DFT-PBEsol predicts that Mn₃CoGe₄ (R3, rhombohedral) (at 4 GPa) has a calculated bandgap of 0.00 eV.
DFT-r2SCAN predicts that HgPbSTe (P4/mmm, tetragonal) (at 1.5 GPa) has a near-Fermi-level density of states (DOS, window half-width ≈ 0.2 eV) of 0.333 states/eV per atom.
PET-MAD-S 1.6 (machine-learned potential) predicts that InGaAlP₃ (Cm, monoclinic) (+0.5% uniaxial strain along [010]) has an energy difference ΔE with respect to the unstrained lattice of 0.170 meV per atom and a uniaxial normal stress (compression negative) of 0.513 GPa.
rev-vdW-DF2 predicts that MgGeTe3 (Pm) (+2.4% biaxial strain in the (001) plane) has an energy difference ΔE with respect to the unstrained lattice of 5.076 meV per atom and an average in-plane stress (σxx + σyy)/2 (tensile > 0) of 1.092 GPa.
PBE+U predicts that K₂CuNiF₆ (P4mm, tetragonal) has a magnetic moment of 0.00 μB/atom.
DFT-PBE predicts that a 2D sheet of FeScO₂Cl₂ (remark: not the ground state; doubtful) has an electron affinity of 6.66 eV.
PET-OMAD-S (machine-learned potential) predicts that bismuth selenochloride (Pnma, orthorhombic) has a volume per atom of 27.8 Å3/atom.
DFT-PBE predicts that Li2PbTeO6 (R3) (remark: doubtful) has a static k value of 18.5.
PBE0@PBE predicts that SiCO₄ (P2₁, monoclinic) (+2.4% biaxial strain in the (010) plane, other dimensions held) has a calculated lowest direct bandgap of 9.225 eV.
SevenNet-l3i5 (machine-learned potential) predicts that Mg₃Al₂S₆ (R3, rhombohedral) has a lowest optical phonon frequency at Γ (imaginary shown as negative) of 79.28 cm-1.
PW91 gives ScAlN₂ (P4̄m2, tetragonal) a volume per atom of 12.6 Å3/atom.
PET-OMat-S (machine-learned potential) predicts that Nb₅As₆ (P6₃/mcm, hexagonal) has a volume per atom of 19.1 Å3/atom.
DFT-PBE gives Hf₃NbN₄ (C2/m, monoclinic) a volume per atom of 11.6 Å3/atom.
DFT-PBE predicts that Hg₂STe (R3̄m, rhombohedral) (remark: doubtful) has an E_form of 0.05 eV atom⁻¹.
DFT-PBE gives HfTa₂V₄N₇ (C2/m, monoclinic) a volume per atom of 10.0 Å3/atom.
DFT-PBE gives LaScAl₂O₆ (I4̄2m, tetragonal) an average electron effective mass of 1.37 m_0.
DFT-r2SCAN predicts that α-hafnium has a volume per atom of 22.2 Å3/atom. In experiments on it, the volume is 22.35 Å³/atom (diffraction).
DFT-PBE gives Ge₅Si₃ (P3m1, trigonal) (+3.6% uniaxial strain along [1-100]) a volume per atom of 23.0 Å3/atom.
PET-OMat-S (machine-learned potential) predicts that Zr₄Pb₄C₅Ge₃ (P3m1, trigonal) (remark: doubtful: it includes the strain energy of another functional's geometry) has an E_form of 0.60 eV atom⁻¹.
HSE06@PBE gives Ga3AlN4 (Amm2) (at 1.5 GPa) a calculated lowest direct bandgap of 3.603 eV. In the lab, Ga3AlN4 (alloy, P63mc) shows a band gap of 3.95 eV (film, 106 nm, 300 K, spectroscopic ellipsometry).
AM05 predicts that Zn₃PAs (Cmme, orthorhombic) has an E_form of 0.16 eV atom⁻¹.
DFT-PBE predicts that BaGa₂B₂ (I4/mmm, tetragonal) (remark: doubtful) has a unit-cell parameter c of 11.43 Å.
WC predicts that LiAl2 (Fm-3m) (on the lattice of AuAl2) has a near-Fermi-level density of states (DOS, window half-width ≈ 0.2 eV) of 0.388 states/eV per atom and a mean magnitude of the group velocity on the Fermi surface of 10.89 10⁵ m/s.
PET-OMat-S (machine-learned potential) predicts that RbVCrO₆ (Imma, orthorhombic) (at 6 GPa) has a volume per atom of 12.9 Å3/atom.